DFT results

Task: estimate the r²SCAN result for CrLaO6Te (P312, trigonal).
Answer: magnetic moment per atom 0.3 μ_B/atom

Q: What does revTPSS give for Chevrel phase CaMo6S8 (-1.6% uniaxial strain along [0001]) (remark: doubtful)?
A: The density of electronic states g(E) within roughly 0.4 eV on either side of the Fermi level is 0.452 states/eV per atom.

Q: What does rigid-ion Morse (force field) give for MgZn2O3 (Cmc21) (+2% biaxial strain in the (010) plane)?
A: The V/N is 12 Å³/atom.

Task: estimate the GGA-PBEsol result for Ge3Si11 (Imm2) (at 1.5 GPa).
Answer: longest center-to-vertex distance in the Ge coordination polyhedron 2.378 Å and ΔV/V0 -1.619 %

Q: What does PET-OMat-S (machine-learned potential) give for Ag6InSn (P4/mmm)?
A: The G_Hill is 12.61 GPa, the modulus of elasticity (Hill average) is 35.82 GPa, the C11 is 99.79 GPa, the C12 is 53.85 GPa, the C13 is 71.34 GPa and the C33 is 81.66 GPa.

Experimentally, RbI (Fm-3m) at ambient pressure has a volume of 49.47 Å³/atom (diffraction).
Q: What does MS2 give for rock-salt RbI (Fm-3m) (at 1.5 GPa)?
A: The V/N is 46 Å³/atom.

Q: What does GGA-PBE give for alpha-Li3Sb?
A: The bulk modulus B0 is 29 GPa.

In the lab, HgPd (P4/mmm) shows a volume of 16.95 Å³/atom (diffraction).
Q: What does r²SCAN give for potarite (HgPd) (P4/mmm, tetragonal)?
A: The V/N is 18 Å³/atom.